## tungsten aluminum carbide (W2AlC) (P-6m2)
r²SCAN results
E_form: 0.01 eV per atom

## KGd2H2S2 (P6_3/mmc)
r²SCAN results
E_form: -1.51 eV per atom

## Bi2Si4O11 (P4_2/m)
HSE06 results
E_form: -2.38 eV per atom

## TlBiS2 (C2/m)
r²SCAN results
E_form: -0.46 eV per atom

## AgAl15O24 (R3)
r²SCAN results
E_form: -3.06 eV per atom

## CsSc4GeS4 (R-3m)
r²SCAN results
E_form: -1.82 eV per atom

## Hf9Ta7N24 (P-1)
r²SCAN results
E_form: -1.58 eV per atom

## inverse trirutile Cr2TeO6
HSE06 results
E_form: -1.78 eV per atom

## La2SbS (R-3m)
r2SCAN+rVV10 results
E_form: -1.95 eV per atom

## NaCa15Y31GeO64 (Cm)
r²SCAN results
E_form: -3.56 eV per atom

## tantalum technetium germanide (Ta11TcGe24) (C222)
r²SCAN results
E_form: -0.18 eV per atom

## LiCa2Ge3 (Pnnm)
GGA-PBEsol results
E_form: -0.61 eV per atom

## lithium aluminum titanium oxide (LiAlTiO4) (P4_122)
r²SCAN results
E_form: -3.10 eV per atom

## sodium magnesium aluminum oxide (NaMg2AlO4) (Pmn2_1)
HSE06 results
E_form: -2.68 eV per atom

## ZrAl3-type Pd3Tl (I4/mmm)
r²SCAN results
E_form: -0.25 eV per atom

## Cs2CrO4 (Pnma)
r2SCAN+U results
E_form: -2.10 eV per atom
expt.: formation enthalpy -1430 kJ/mol (298 K, thermochemical tables)

## Ti3VReNiO (I4_1md)
r²SCAN results
E_form: -1.06 eV per atom

## NaC (Immm)
r2SCAN+rVV10 results
E_form: 0.02 eV per atom
expt.: Na2C2 (I41/acd): formation enthalpy 17.16 kJ/mol, or 0.04446 eV/atom (298 K)

## intermetallic La2PtAuBi2 (P-3m1)
r2SCAN+D4 results
E_form: -0.99 eV per atom

## ScBO3 (Pnma)
r²SCAN results
E_form: -3.25 eV per atom

## chalcopyrite AgAlSe2
r2SCAN+rVV10 results
E_form: -0.71 eV per atom

## beryllium gallium oxide (BeGa2O4) (R-3)
HSE06 results
E_form: -2.22 eV per atom

## chromium germanide (CrGe2) (P6_222), NM calculation
r²SCAN results
E_form: 0.25 eV per atom

## cesium manganese selenide (CsMnSe2) (C2/c)
r2SCAN+rVV10 results
E_form: -1.08 eV per atom